PBEsol run on orthorhombic BaSi2, -2% uniaxial strain along [010] (remark: without LO-TO splitting) finished: highest-frequency Γ mode without LO–TO splitting = 487 1/cm [experimental value: BaSi2 (orthorhombic, Pnma): highest zone-centre phonon = 486 cm⁻¹ (film, Raman microscopy)]